Simulation summary

## tetragonal Ag<sub>3</sub>In<sub>2</sub>Sn (P4/mmm), Pb substitutional on In, 1-in-8 replacement
r2SCAN results
remark: doubtful
substitution energy: 0.42 eV

## monoclinic ordered In<sub>0.4</sub>Al<sub>0.4</sub>Ga<sub>0.2</sub>As (C2)
PBE+D3(BJ) results
hole conductivity effective mass (directional harmonic mean): 0.125 m0

## trigonal Al<sub>3</sub>As<sub>2</sub>P (P3m1), neutral vacant Al site (next to 3 As and 1 P), vs. pure elements, 24 atoms/cell
PET-OMat-S+D3(BJ) (machine-learned potential) results
ΔE<sub>f</sub>: 4.12 eV

## LiBO2 (I-42d), Co substituting for B, 1 in 8
PBEsol0 results
remark: doubtful
calculated widest band gap in the vicinity of the Fermi level: 4.210 eV
experiment: undoped LiBO2 (P21/c): optical gap 7.56 eV (vacuum-UV transmission cutoff)

## Pt2SSe2Te (P3m1), sheet, 1 layer
PBE+D3(BJ) results
energy of cleavage: 0.78 J/m2

## GaSe, sheet
PBEsol results
E<sub>vac</sub> − E<sub>VBM</sub>: 5.85 eV

## matlockite-type ClOPr
PET-OMat-S (machine-learned potential) results
V/N: 19.3 Å3/atom
experiment: volume 18.63 Å³/atom (diffraction)

## tetragonal HfO<sub>2</sub> (P4<sub>2</sub>/nmc), (100) slab, 5.3 Å slab
PBE results
electron affinity: 1.94 eV
experiment: HfO2 (phase not stated): electron affinity 2.7 eV

## chalcopyrite CuInSe<sub>2</sub>, Sn substitutional on In, 12.5% Sn doping, +1.5% biaxial strain in the (001) plane
PBEsol results
lattice parameter a: 5.849 Å
length of lattice vector c: 11.43 Å
average nearest-neighbor distance at the 4-coordinate dopant site: 2.725 Å
relative change in volume per atom: 0.589 %

## rock-salt PbTe (Fm-3m), (001) slab, 19.7 Å slab
HSE06 results
electron affinity: 3.51 eV
experiment: PbTe (Fm-3m): electron affinity 4.7 eV

## rhombohedral C<sub>2</sub>CrNb (R-3m), neutral vacant C site, vs. pure elements, 28 atoms/cell
PET-OMat-S (machine-learned potential) results
ΔE<sub>f</sub>: -1.08 eV

## cubic C<sub>3</sub>GeSi<sub>4</sub> (P-43m), P substitutional on Si, 12.5% P doping
PBEsol results
lattice parameter a: 4.648 Å
average nearest-neighbor distance at the 4-coordinate dopant site: 1.988 Å
relative change in volume per atom: -1.047 %